PBEsol gives hexagonal Ni3Sn a lattice constant a of 5.230 Å, a lattice constant c of 4.195 Å, a density of 9.851 g/cm³, a mean distance to the nearest neighbour of 2.531 Å and a shortest distance between two atoms of 2.503 Å. When it is measured, a = 5.295, c = 4.247 Å (diffraction).